Calculated properties

r2SCAN+rVV10 predicts that YLiCl<sub>4</sub> in P2/c, #13 has a volume per atom of 22 Å3/atom.
HSE06 hybrid DFT predicts that InSiS in R-3m, #166 has a volume per atom of 26 Å3/atom.
r2SCAN meta-GGA gives ordered Na<sub>1.75</sub>Li<sub>0.25</sub>O in P-43m, #215 a volume per atom of 13 Å3/atom.
r2SCAN meta-GGA gives NbPbSe<sub>2</sub> in P6<sub>3</sub>/mmc, #194 a volume per atom of 25 Å3/atom.
r2SCAN meta-GGA predicts that Zn<sub>2</sub>BF<sub>4</sub>As in P2<sub>1</sub>2<sub>1</sub>2<sub>1</sub>, #19 has a volume per atom of 16 Å3/atom.
r2SCAN+rVV10 predicts that TiNF in Imma, #74 has a volume per atom of 12 Å3/atom.
rev-vdW-DF2 predicts that PbSnI4 in P3m1 has a volume per atom of 41 Å3/atom.
rev-vdW-DF2 predicts that NaCd4P3 in R-3m has a volume per atom of 23 Å3/atom.
r2SCAN meta-GGA predicts that FeZr<sub>3</sub>H<sub>8</sub> in Pm-3m, #221 has a volume per atom of 9 Å3/atom.
r2SCAN meta-GGA predicts that enstatite (MgSiO<sub>3</sub>) has a volume per atom of 10 Å3/atom. In the lab, it shows a volume of 10.39 Å³/atom (diffraction).
r2SCAN meta-GGA predicts that CrSeI in Pmma, #51 has a volume per atom of 26 Å3/atom.
r2SCAN+U+rVV10 predicts that corundum-type Cr<sub>2</sub>O<sub>3</sub> has a volume per atom of 10 Å3/atom. Experiment gives Cr2O3 (R-3c) a volume of 9.64 Å³/atom (diffraction).
DFT (PBE) gives IrTi<sub>3</sub>N in I4/mcm, #140 a volume per atom of 14 Å3/atom.
r2SCAN+rVV10 gives UCa<sub>3</sub>N<sub>4</sub> in Cmmm, #65 a volume per atom of 15 Å3/atom.
r2SCAN+D4 gives ZnZrN2 in R-3m a volume per atom of 12 Å3/atom.
r2SCAN meta-GGA gives Hf<sub>3</sub>ScC<sub>4</sub> in Pm-3m, #221 a volume per atom of 12 Å3/atom.
r2SCAN+rVV10 predicts that Nb<sub>2</sub>NaS<sub>4</sub> in P2/m, #10 has a volume per atom of 20 Å3/atom.
r2SCAN meta-GGA gives Tm<sub>3</sub>Li<sub>2</sub>PS<sub>4</sub> in R3m, #160 a volume per atom of 22 Å3/atom.
r2SCAN meta-GGA predicts that Sr<sub>2</sub>Ba<sub>3</sub>Ge<sub>3</sub> in Cmcm, #63 has a volume per atom of 37 Å3/atom.
r2SCAN meta-GGA gives SnNbRh<sub>2</sub> in I4/mmm, #139 a volume per atom of 16 Å3/atom.
r2SCAN+rVV10 predicts that ScBC in P-6m2 has a volume per atom of 9 Å3/atom.
DFT (PBEsol) predicts that WHfB<sub>2</sub> in Amm2, #38 has a volume per atom of 11 Å3/atom.
r2SCAN+rVV10 predicts that Ag2CdGeO4 in Pmn21 has a volume per atom of 15 Å3/atom.
r2SCAN+D4 gives Bi<sub>2</sub>YLi<sub>3</sub>S<sub>6</sub> in P-3m1, #164 a volume per atom of 21 Å3/atom.
r2SCAN+rVV10 predicts that KBrCl in I4/mmm has a volume per atom of 32 Å3/atom.
r2SCAN meta-GGA predicts that ordered Cd<sub>0.5</sub>Zn<sub>0.5</sub>TiO<sub>3</sub> in R3, #146 has a volume per atom of 11 Å3/atom.
r2SCAN meta-GGA predicts that NbO in Pm-3m has a volume per atom of 12 Å3/atom. Experimentally, it has a volume of 12.44 Å³/atom (diffraction).
DFT (PBE) predicts that Nb2W2Al11 in C2/m has a volume per atom of 16 Å3/atom.
rev-vdW-DF2 predicts that NbBiS<sub>2</sub> in P-6m2, #187 has a volume per atom of 22 Å3/atom.
r2SCAN+rVV10 predicts that KCdSb in Pnma has a volume per atom of 30 Å3/atom.
rev-vdW-DF2 gives YIF in P4/nmm a volume per atom of 23 Å3/atom.
r2SCAN meta-GGA gives Cu<sub>4</sub>SrP<sub>3</sub> in P4/mmm, #123 a volume per atom of 15 Å3/atom.